Simulation summary

With r2SCAN, we obtain for HoGa2 [Fd-3m] (on the lattice of HoAl2) (remark: doubtful: the cells may be in different spin or electronic states, so their differences needn't come from the stated change) a net magnetization of 1.2 μ_B/atom.
With PBEsol+SOC, we obtain for ZnRhCa2O6 [C2/m, #12] (at p = 10 GPa) a net magnetization of 0.2 μ_B/atom.
Calculations on CrZr4N5 [R-3m, #166] (under uniaxial strain of +3.6% in the [0001] direction) with LDA yield a net magnetization of 0.2 μ_B/atom.
With HSE06, we obtain for InAlGa2Mn2 [Pmm2, #25] (Pmm2 ordering, 100% unlike pairs) a net magnetization of 1.0 μ_B/atom.
With HSE06, we obtain for Mn6ZnGe [P-6m2] a net magnetization of 3.2 μ_B/atom.
With PBEsol, we obtain for ReSnS4 [C2/m, #12] (in the unit cell of SnReSe4) a net magnetization of 0.2 μ_B/atom.
Calculations on IrNi7 [P4/mmm, #123] with HSE06 yield a net magnetization of 0.9 μ_B/atom.
With PBEsol, we obtain for SnMnSr [P4/nmm, #129] (at p = 2 GPa) a net magnetization of 0.0 μ_B/atom.
Calculations on AlNiAuMn [Pmmm, #47] (in the unit cell of MnRhNiAl) with HSE06 (remark: doubtful: it relaxed to a cell whose proportions differ from the given one's by over 8%) yield a net magnetization of 1.2 μ_B/atom.
With rev-vdW-DF2, we obtain for MoV2Se2Te4 [P3m1, #156] a net magnetization of 0.2 μ_B/atom.
Calculations on Fe3MnSi4 [R3, #146] ((0001) biaxial strain, ε = -1.6%) with PBEsol (remark: doubtful: the smearing may have much effect on the result) yield a net magnetization of 0.1 μ_B/atom.
With LDA, we obtain for Cr2CoSe4 [C2/m, #12] ((001) biaxial strain, ε = +3%) a net magnetization of 0.9 μ_B/atom.
With PBEsol, we obtain for Fe3Pt2Ni [P3m1] a net magnetization of 1.6 μ_B/atom.
With HISS, we obtain for Ni6PdFe2 [C2/m, #12] a net magnetization of 1.3 μ_B/atom.
Calculations on Al2FeSr [Cmcm, #63] with PBEsol+SOC (remark: not the ground state) yield a net magnetization of 0.4 μ_B/atom.
Calculations on FeAu9Cu2 [P4/mmm] (on the lattice of FePt9Cu2) with r2SCAN yield a net magnetization of 0.3 μ_B/atom.
With HSE06, we obtain for Al4FeMnMo6C4 [Cm, #8] a net magnetization of 0.2 μ_B/atom.
With PBEsol, we obtain for Rh2UGe2 [I4/mmm, #139] (+2.4% strain along the [100] axis, no transverse cell relaxation) a net magnetization of 0.0 μ_B/atom.
With HSE12s, we obtain for PdUSb2 [P4/nmm, #129] ((001) biaxial strain, ε = +2%) a net magnetization of 0.0 μ_B/atom.
Calculations on CrAs2 [Pnn2] (at 2.5 GPa) with HSE06 yield a net magnetization of 0.0 μ_B/atom.
With r2SCAN, we obtain for InAgGd [P-62m, #189] a net magnetization of 2.5 μ_B/atom.
With r2SCAN, we obtain for Ru2LaKO6 [P4/mmm, #123] a net magnetization of 0.4 μ_B/atom.
Calculations on inverse Heusler AlCoMn2 [F-43m, #216] with TASK yield a net magnetization of 2.0 μ_B/atom. Measurements on it find a saturation moment per atom of 0.515 μB (polycrystal, 5 K, SQUID VSM magnetisation).
With LDA, we obtain for Co10TiTa [Pmmm, #47] a net magnetization of 0.8 μ_B/atom.
With rMS-RPBEl, we obtain for ZrWCoSi2 [I-4m2] (+1.5% biaxial strain in the (001) plane) a net magnetization of 0.3 μ_B/atom.
Calculations on NiCo [Pm-3m, #221] with r2SCAN yield a net magnetization of 1.3 μ_B/atom. Experiment gives Co0.5Ni0.5 (alloy, Fm-3m) a saturation moment per atom of 1.14 μB.
With PBEsol+SOC, we obtain for MnAu2Ag6 [P-1] (-2% uniaxial strain along [100]) a net magnetization of 0.5 μ_B/atom.
Calculations on manganese selenide [P-3m1, #164] (+2% (0001) biaxial strain, out-of-plane dimension fixed) with r2SCAN yield a net magnetization of 0.0 μ_B/atom.
Calculations on AlAu2Ti [P4/mmm, #123] with PBEsol yield a net magnetization of 0.2 μ_B/atom.
Calculations on GaCrCo2O6 [R3, #146] ((0001) biaxial strain, ε = -0.8%) with HSE03 yield a net magnetization of 0.3 μ_B/atom.
With LDA, we obtain for Co6PtPd [P4/mmm] (+1.2% uniaxial strain along [110]) a net magnetization of 1.4 μ_B/atom.
Calculations on Ir6CrHf [P4/mmm, #123] with HSE06 yield a net magnetization of 0.2 μ_B/atom.